Simulation summary

Formula & Symmetry & System & Method & Remark & Calculated direct gap E$_g$,dir [eV] & measured \\
\hline
ZrHfS$_2$Se$_2$ & #156 & biaxially strained by -1.2% in the (0001) plane & PBE+D3(BJ) & - & 1.163 & - \\
NbTaSb$_2$O$_{10}$ & #6 & +2.4% biaxial strain in (001), no Poisson relaxation & vdW-DF-C09 & doubtful: the gap is so narrow that the bands may be crossed or inverted & 0.608 & - \\
Mg3Sb2 & P-3m1 & on the lattice of Mg3Bi2 & PBE+D3(BJ) & doubtful: the gap is so narrow that the bands may be crossed or inverted & 0.886 & - \\
cubic perovskite ZrBaO$_3$ & - & +2.4% axial strain in the [111] direction & GW (G₀W₀@LDA) & - & 4.991 & unstrained ZrBaO3 (cubic perovskite, Pm-3m): smallest direct gap 4.89 eV (UV-visible transmittance) \\
CdPbSe$_2$ & #160 & - & HSE06@PBE & - & 1.874 & - \\
Zn6Se5Te & R3 & - & HSEsol & - & 2.354 & - \\
Zr2GeSiO8 & I-4 & - & HSEsol & - & 6.175 & - \\
ordered Mg0.5Cd0.5Cl2 & - & free-standing 2D crystal, +2% uniaxial strain in its plane, at right angles to a shortest lattice vector & HSE06@PBE & - & 5.809 & - \\
BiYH$_2$O$_4$ & #6 & - & DFT-HSE06 & - & 4.351 & - \\
Al$_5$GaSb$_6$ & #6 & shear strain of +2.25% between the [010] and [100] directions & DFT (LDA) & - & 0.741 & - \\
Zn$_4$MgSeTe$_4$ & #44 & +2.4% axial strain in the [001] direction & HSEsol & - & 1.875 & - \\
MoSTe & #160 & +3.6% biaxial strain in (0001), no Poisson relaxation & rev-vdW-DF2 & doubtful: the gap is so narrow that the bands may be crossed or inverted & 1.067 & - \\
NaSi$_2$N$_3$ & #36 & -0.8% axial strain in the [010] direction & GW (G₀W₀@PBE) & - & 6.168 & - \\
NiO2 & - & sheet, +3% biaxial strain in its plane & DFT-HSE06 & doubtful: the step to a band edge, which was taken from another method's bands, may not hold here & 2.840 & - \\
MgHgSeTe & #160 & - & DFT-PBE & - & 0.187 & - \\
Ge$_4$S$_2$SeTe & #6 & - & PBE0@PBE & - & 1.812 & - \\
HfZrS4 & P-3m1 & at 1 GPa & GW (G₀W₀@PBE) & - & 2.292 & - \\
TiSnBa$_2$O$_6$ & #123 & biaxially strained by +1% in the (110) plane & PBE0 & - & 4.188 & - \\
TiSn3S4Se4 & Cm & -1.5% uniaxial strain along [100] & DFT-HSE06 & - & 0.785 & - \\
NaSbBr$_4$ & - & 2D form, using the AgSbBr$_4$ cell parameters & PW91 & - & 2.274 & - \\
Sn2Ge2STe3 & Cm & +2% biaxial strain in the (010) plane & TASK & - & 1.104 & - \\
Al$_2$ScN$_3$ & #156 & - & AM05 & - & 3.010 & - \\
Y$_2$O$_2$Te & #139 & biaxially strained by +1% in the (001) plane & GW (G₀W₀@PBE) & - & 3.311 & - \\
Ag$_3$LiO$_2$ & #166 & - & DFT-HSE06 & - & 1.891 & - \\
chalcopyrite ZnGeAs$_2$ & - & - & DFT-r2SCAN & - & 0.625 & band gap 1.15 eV \\
Al$_3$AsP$_2$ & #156 & - & GW (G₀W₀@PBE) & - & 3.156 & - \\
GeBi$_2$Te$_4$ & - & 2D form & HSE06@PBE & - & 0.998 & - \\
hexagonal diamond Si & - & +2.4% axial strain in the [0001] direction & GW (G₀W₀@LDA) & - & 1.824 & unstrained Si (phase not stated): smallest direct gap 3.4 eV (4 K) \\
SnHfSi$_2$O$_8$ & #119 & - & HSE03 & - & 4.103 & - \\
NbNO & #109 & at p = 4 GPa & PBE0@PBE & - & 3.450 & NbNO (P21/c): band gap 2.1 eV (film) \\
2H-SnS$_2$ & #164 & biaxially strained by +1.6% in the (0001) plane & PBE0 & - & 2.733 & unstrained SnS2 (CdI2 type, P-3m1): smallest direct gap 2.88 eV (single crystal, forbidden direct transitions, optical absorption) \\
TiBaO$_3$ & #38 & - & DFT (LDA) & - & 2.830 & TiBaO3 (tetragonal, P4mm): smallest direct gap 3.13 eV (single crystal, 298 K, from k^2 extrapolation, optical absorption edge) \\